{"formula": "B2NP", "sg": "R3m", "xc": "DFT-r2SCAN", "computed lowest direct bandgap [eV]": 1.547}
{"formula": "InNbO4", "sg": "P2/c", "xc": "HSE06@PBE", "computed lowest direct bandgap [eV]": 5.149}
{"formula": "ordered Mg0.6Cd0.4O(0 1 0) surface", "sg": "Immm", "case": "film thickness 8.9 Å", "xc": "HSE06@PBE", "computed lowest direct bandgap [eV]": 3.139}
{"formula": "PbCdTe2", "sg": "R3m", "xc": "PBE+D3", "computed lowest direct bandgap [eV]": 0.879}
{"formula": "GeSc2Te4(1 0 0) surface", "sg": "I-4m2", "case": "film thickness 8.9 Å", "xc": "DFT-PBEsol", "computed lowest direct bandgap [eV]": 0.678}
{"formula": "ordered Ge0.25Si0.75(1 0 0) surface", "sg": "C2/m", "case": "18.9 Å thick hydrogen-passivated film", "xc": "DFT-HSE06", "computed lowest direct bandgap [eV]": 1.478}
{"formula": "Cd3SSeTe(1 0 0) surface", "sg": "Imm2", "case": "film thickness 8.9 Å", "xc": "DFT-PBE", "computed lowest direct bandgap [eV]": 1.142}
{"formula": "Al4P2AsSb(11-20) surface", "sg": "R3m", "case": "film thickness 4.1 Å", "xc": "DFT-HSE06", "computed lowest direct bandgap [eV]": 2.645}
{"formula": "corundum-type Ga2O3(0001) surface", "case": "film thickness 9.0 Å", "xc": "HSE06@PBE", "computed lowest direct bandgap [eV]": 4.673, "measured": "bulk Ga2O3 (corundum, R-3c): smallest direct gap 5.32 eV"}
{"formula": "Bi2Sb2SeSTe4", "sg": "Cm", "xc": "PBE0@PBE", "computed lowest direct bandgap [eV]": 1.042}
{"formula": "Hf2ZrS6", "sg": "P-31m", "xc": "HSE06@PBE", "computed lowest direct bandgap [eV]": 2.564}
{"formula": "Si2CGe(0 1 0) surface", "sg": "Cm", "case": "film thickness 8.6 Å", "xc": "DFT (LDA)", "remark": "doubtful: the gap is so narrow that the bands may be crossed or inverted", "computed lowest direct bandgap [eV]": 0.276}
{"formula": "ordered MgS0.25Se0.75(11-20) surface", "sg": "P-6m2", "case": "film thickness 8.9 Å", "xc": "DFT (LDA)", "computed lowest direct bandgap [eV]": 2.118}
{"formula": "Si3H", "sg": "P-3m1", "case": "two-dimensional crystal, 1 monolayer", "xc": "WC", "computed lowest direct bandgap [eV]": 1.342}
{"formula": "Y2O3(0001) surface", "sg": "R-3c", "case": "film thickness 15.2 Å", "xc": "HSE06@PBE", "computed lowest direct bandgap [eV]": 3.856, "measured": "bulk Y2O3 (Ia-3): band gap 5.6 eV (approximate value)"}
{"formula": "rock-salt SrTe", "sg": "Fm-3m", "xc": "DFT-PBEsol", "computed lowest direct bandgap [eV]": 2.289, "measured": "smallest direct gap 3.6 eV (optical spectroscopy)"}
{"formula": "NaC", "sg": "I41/acd", "case": "(110) surface, 7.2 Å film", "xc": "DFT-PBE", "computed lowest direct bandgap [eV]": 3.395}
{"formula": "BAlAsBi(11-20) surface", "sg": "R3m", "case": "film thickness 7.9 Å", "xc": "HSE06@PBE", "computed lowest direct bandgap [eV]": 1.387}
{"formula": "rhombohedral LaOF(0001) surface", "case": "film thickness 20.1 Å", "xc": "PBEsol+D3(BJ)", "computed lowest direct bandgap [eV]": 4.132}
{"formula": "ordered Sn0.25Si0.25Ge0.5(11-20) surface", "sg": "R3m", "case": "6.2 Å thick hydrogen-passivated film", "xc": "DFT-PBE", "computed lowest direct bandgap [eV]": 1.439}
{"formula": "LiH", "sg": "Fm-3m", "case": "(001) surface, 16.1 Å film", "xc": "DFT-r2SCAN", "computed lowest direct bandgap [eV]": 3.236}
{"formula": "rock-salt MgS(0 0 1) surface", "sg": "Fm-3m", "case": "film thickness 10.4 Å", "xc": "r²SCAN+rVV10", "computed lowest direct bandgap [eV]": 3.932}
{"formula": "CaCdAsBr(11-20) surface", "sg": "P-6m2", "case": "film thickness 7.2 Å", "xc": "DFT-HSE06", "computed lowest direct bandgap [eV]": 2.539}
{"formula": "rock-salt ScN", "sg": "Fm-3m", "case": "(001) surface, 9.0 Å film", "xc": "DFT-PBE", "remark": "doubtful: the gap is so narrow that the bands may be crossed or inverted", "computed lowest direct bandgap [eV]": 0.017, "measured": "bulk ScN (rock-salt, Fm-3m): smallest direct gap 2.1 eV"}